GGA-PBEsol run on triclinic La4ZnNi3O10 (space group P-1, no. 2) finished: density of states within about 0.4 eV of the Fermi level = 0.213 states/eV per atom, spin polarisation near the Fermi level = -24.31 %, largest spin moment on one atom = 1.140 μB
PBE0@PBE run on Sn2SSe, sheet finished: theoretical band gap = 1.8 eV
GGA-PBEsol run on In4Ga2AlAs7 (space group C2), +1.6% biaxial strain in the (001) plane finished: volume = 26 Å³ per atom
LAK run on trigonal In2AlN2As (space group P3m1, no. 156) (remark: doubtful) finished: reflectance at 589 nm = 39.81 %, refractive index at 589 nm = 2.169, refractive index at 193 nm = 1.653
GGA-PBEsol run on trigonal Mg2SiS4 (space group P-3m1, no. 164) finished: elastic constant C13 = 32.71 GPa, elastic constant C33 = 146.1 GPa, elastic constant C44 = 28.90 GPa, Poisson's ratio (Hill average) = 0.291, longitudinal speed of sound in a polycrystal = 6.138 km/s, transverse speed of sound in a polycrystal = 3.334 km/s
r²SCAN run on Zr3HfSb2As2 (space group P-6m2) finished: density of states within about 0.4 eV of the Fermi level = 0.300 states/eV per atom
HSE06+D3 run on orthorhombic nitrous oxide (N2O) (space group Pnma, no. 62) finished: longest distance from N to its first shell of neighbours = 1.187 Å
r²SCAN run on monoclinic Pb2HgO2Cl2 (space group C2/m, no. 12) finished: mean electron effective mass = 0.58 electron masses
RS-DDH run on tetragonal AgCdPS4 (space group I-4, no. 82) finished: theoretical smallest direct gap = 3.797 eV
BEEF-vdW run on BaMnNiAs2 (space group I-4m2), spins up-up-down finished: density of states within about 0.4 eV of the Fermi level = 0.670 states/eV per atom, spin polarisation near the Fermi level = 12.94 %, largest spin moment on one atom = 3.266 μB
TASK run on monoclinic bismuth dioxide (BiO2) (space group C2/c, no. 15) finished: theoretical smallest direct gap = 1.923 eV [lab value: optical gap 2.0 eV (at an unstated temperature)]
LDA (VWN) run on AuCu3-type GdSn3 (remark: not the ground state) finished: density of states within about 0.2 eV of the Fermi level = 0.696 states/eV per atom, spin polarisation near the Fermi level = -30.55 %, largest spin moment on one atom = 6.814 μB
MS-PBEl run on Mg5Zr3 (space group I4/mmm), -4.5% biaxial strain in the (001) plane finished: volume = 21 Å³ per atom
GGA-PBEsol run on monoclinic Pb3SnTe4 (space group C2/m, no. 12), (001) in-plane biaxial strain of +1%, no out-of-plane cell relaxation (remark: doubtful) finished: mean electron effective mass = 0.12 electron masses
SevenNet-l3i5 (machine-learned potential) run on Fe3Rh (space group Fm-3m) finished: bulk modulus = 190 GPa
r²SCAN run on cubic TiReFe4 (space group F-43m, no. 216) finished: density = 9.830 g/cm³, mean distance to the nearest neighbour = 2.526 Å, lattice constant a = 6.761 Å, mean distance from the Re site to its 16 nearest neighbours = 2.834 Å